Simulation summary

We ran DFT-r2SCAN on hexagonal diamond Si in P63/mmc (+2.4% uniaxial strain along [0001]) and found that its lowest zone-center optical phonon frequency (negative if imaginary) is 118.4 cm⁻¹.

We ran MACE-MPA-0 (machine-learned potential) on orthorhombic TiHf$_2$TaSi$_4$ in Pmmm and found that its lowest zone-center optical phonon frequency (negative if imaginary) is -70.75 cm⁻¹.

When rhombohedral AgAsO$_3$ in R3m is calculated with DFT-PBE, the lowest zone-center optical phonon frequency (negative if imaginary) is -116.6 cm⁻¹.

We ran DFT-PBEsol on tetragonal Ti$_2$CO$_2$ in I$\bar{4}$m2 (at a pressure of 3 GPa) and found that its lowest zone-center optical phonon frequency (negative if imaginary) is 153.9 cm⁻¹.

We ran PET-MAD-S 1.6 (machine-learned potential) on SnSi9 in R3m and found that its lowest zone-center optical phonon frequency (negative if imaginary) is 56.35 cm⁻¹.

When trigonal SrSi$_2$ in P$\bar{3}$m1 is calculated with WC, the lowest zone-center optical phonon frequency (negative if imaginary) is 155.6 cm⁻¹.

We ran SevenNet-l3i5 (machine-learned potential) on cubic Al$_3$InP$_4$ in P$\bar{4}$3m (ε$_{biax}$ = -0.5% in the (001) plane) and found that its lowest zone-center optical phonon frequency (negative if imaginary) is 100.0 cm⁻¹.

When orthorhombic Ta$_5$NbC$_3$N$_3$ in Imm2 is calculated with PET-OMat-S (machine-learned potential), the lowest zone-center optical phonon frequency (negative if imaginary) is 134.4 cm⁻¹.

When Pb3ZnS4 in R-3m is calculated with PET-MAD-S 1.6 (machine-learned potential), the lowest zone-center optical phonon frequency (negative if imaginary) is 19.12 cm⁻¹.

When CuBr2 in P-3m1 is calculated with r2SCAN+rVV10, the lowest zone-center optical phonon frequency (negative if imaginary) is -72.23 cm⁻¹.

We ran DFT-PBE on rhombohedral Al$_2$PSb in R3m and found that its lowest zone-center optical phonon frequency (negative if imaginary) is 77.52 cm⁻¹.

In the lab, unstrained BPO4 (I-4) shows a size of the birefringence of 0.0056 (at 589 nm). In the lab, unstrained BPO4 (high-cristobalite type, I-4) shows a refractive index of 1.597 (at 589 nm, mean index). In the lab, unstrained BPO4 (tetragonal I-4) shows an electronic permittivity of 2.7 (single crystal, in the basal plane, 300 K, FTIR reflectivity). We ran DFT-PBEsol on cristobalite-type BPO4 in I-4 (on the lattice of BAsO4) and found that its lowest zone-center optical phonon frequency (negative if imaginary) is 193.8 cm⁻¹, its average electronic part of the relative permittivity is 2.537, its zero-frequency electronic refractive index (directional average) is 1.593 and its double refraction (n$_e$ − n$_o$) is 0.009.

We ran MACE-MPA-0 (machine-learned potential) on cubic Ba$_2$PbHfO$_6$ in Fm$\bar{3}$m and found that its lowest zone-center optical phonon frequency (negative if imaginary) is -92.57 cm⁻¹.

When Hf3Nb3C5 in Cm is calculated with MACE-MPA-0 (machine-learned potential), the lowest zone-center optical phonon frequency (negative if imaginary) is 124.4 cm⁻¹.

We ran DFT-r2SCAN on hexagonal ZnSe in P6$_3$mc (at the lattice parameters of ZnS) and found that its lowest zone-center optical phonon frequency (negative if imaginary) is 34.92 cm⁻¹.

We ran optB88-vdW on cubic NaCu$_2$ in Fd$\bar{3}$m and found that its lowest zone-center optical phonon frequency (negative if imaginary) is 135.3 cm⁻¹.

When CaSrZr2O6 in P4/mmm is calculated with SevenNet-l3i5 (machine-learned potential), the lowest zone-center optical phonon frequency (negative if imaginary) is -191.9 cm⁻¹.

We ran PET-MAD-S 1.6 (machine-learned potential) on monoclinic MoWB$_8$ in C2/m and found that its lowest zone-center optical phonon frequency (negative if imaginary) is 168.7 cm⁻¹.

We ran SevenNet-0 (machine-learned potential) on tetragonal HfZrO$_4$ in P$\bar{4}$m2 and found that its lowest zone-center optical phonon frequency (negative if imaginary) is 35.02 cm⁻¹.

As measured, MgS (B1, Fm-3m) has a refractive index of 2.271 (at 589 nm). As measured, MgS (rock-salt, Fm-3m) has an electronic permittivity of 5.11. We ran r2SCAN+D3(BJ) on hexagonal MgS in P6$_3$mc and found that its lowest zone-center optical phonon frequency (negative if imaginary) is 46.72 cm⁻¹, its average electronic part of the relative permittivity is 3.766, its zero-frequency electronic refractive index (directional average) is 1.941 and its double refraction (n$_e$ − n$_o$) is 0.007.

When tetragonal CsPbBr$_2$Cl in P4/mmm (ε$_{biax}$ = +2% in the (110) plane, all other strains zero) is calculated with DFT (LDA), the lowest zone-center optical phonon frequency (negative if imaginary) is -38.22 cm⁻¹.

We ran r2SCAN+D3(BJ) on trigonal MgZn$_3$S$_4$ in P3m1 (ε$_{biax}$ = +1.5% in the (0001) plane) and found that its lowest zone-center optical phonon frequency (negative if imaginary) is 54.14 cm⁻¹.

Experimentally, HfSiO4 (phase not stated) has an electronic permittivity of 3.8. We ran DFT-PBEsol on cubic HfSiO$_4$ in F$\bar{4}$3m and found that its lowest zone-center optical phonon frequency (negative if imaginary) is 54.29 cm⁻¹ and its average electronic part of the relative permittivity is 2.243.

We ran DFT-PBEsol on hexagonal TiSiC$_2$ in P6$_3$mc (ε$_{biax}$ = +1.5% in the (0001) plane) and found that its lowest zone-center optical phonon frequency (negative if imaginary) is 88.45 cm⁻¹.